First-principles data

We ran HSE06 on rhombohedral SrGeF6 [R-3m] and found that its theoretical smallest direct gap is 8.280 eV, its shear modulus (Hill average) is 18.90 GPa, its Young's modulus (Hill average) is 51.40 GPa, its elastic constant C11 is 80.68 GPa, its elastic constant C12 is 57.66 GPa and its elastic constant C13 is 36.70 GPa.

We ran MACE-MPA-0 (machine-learned potential) on rhombohedral Fe4CoSi2 [R-3m] (remark: without LO-TO splitting) and found that its top optical phonon is 290 cm⁻¹.

When triclinic Fe9Al8In4 [P1] (+2.25% equibiaxial strain in (100), other strain components zero) is calculated with r²SCAN, the density of states within about 0.4 eV of the Fermi level is 0.425 states/eV per atom, the spin polarisation near the Fermi level is -39.52 %, the largest spin moment on one atom is 2.648 μB, the energy relative to the unstrained cell is 11.56 meV/atom and the mean in-plane stress, positive in tension is 4.944 GPa.

We ran SevenNet-l3i5 (machine-learned potential) on Hf5MoNi4 [P4/mmm] (on the lattice of Hf5MoRu4) and found that its elastic constant C44 is 24.02 GPa, its Poisson's ratio (Hill average) is 0.391, its longitudinal speed of sound in a polycrystal is 3.815 km/s, its transverse speed of sound in a polycrystal is 1.613 km/s and its elastic Debye temperature is 209.7 K.

We ran r²SCAN on monoclinic Ba2LaTaO6 [P21/c] (+2.4% equibiaxial strain in (010), other strain components zero) (remark: doubtful: two programs disagree under PBEsol) and found that its energy relative to the unstrained cell is 15.86 meV/atom.

When triclinic SrSbS4 [P-1] (+3% equibiaxial strain in (001), other strain components zero) is calculated with r²SCAN, the theoretical smallest direct gap is 1.331 eV.

When orthorhombic Sn2Te2Se [Cmc21] (ε_[100] = -0.75%, uniaxial) is calculated with BEEF-vdW, the density of states within about 0.2 eV of the Fermi level is 0.512 states/eV per atom.

We ran sX-LDA on monoclinic CuBSSe [Cc] (+1.6% equibiaxial strain in (100), other strain components zero) and found that its theoretical band gap is 2.42 eV.

When WSBr4 [P-1] (at 0.5 GPa) is calculated with rev-vdW-DF2, the theoretical smallest direct gap is 1.252 eV.

We ran r²SCAN on InSiO3 [P-31m] and found that its hole mass (harmonic mean over directions) is 1.026 m_e, its shear modulus (Hill average) is 59.65 GPa, its Young's modulus (Hill average) is 155.7 GPa, its elastic constant C11 is 255.6 GPa and its elastic constant C12 is 101.7 GPa.

When monoclinic ZnSb2O6 [C2/m] is calculated with LDA (remark: doubtful), the hole mass (harmonic mean over directions) is 1.380 m_e.

When tetragonal Sr2IrPt3In4 [P-4m2] is calculated with r2SCAN+D3(BJ)+SOC, the density of states within about 0.2 eV of the Fermi level is 0.450 states/eV per atom.

When C12H8AgN5O3 (C2) at ambient pressure is measured, the volume is 11.46 Å³/atom (293 K, diffraction). We ran r2SCAN+D3(BJ) on monoclinic C12H8AgN5O3 [C2] (under 3 GPa pressure) and found that its volume is 9.3 Å³ per atom.

We ran OFR2 on monoclinic MgGeO3 [P21/m] (under 3 GPa pressure) and found that its mean electron mass is 0.37 electron masses.

When cubic perovskite SrNbO3 [Pm-3m] is calculated with LAK, the density of states within about 0.2 eV of the Fermi level is 0.247 states/eV per atom.

When tetragonal CaHF [P4/nmm] is calculated with mBJ, the median energy of the optical transitions is 11.73 eV.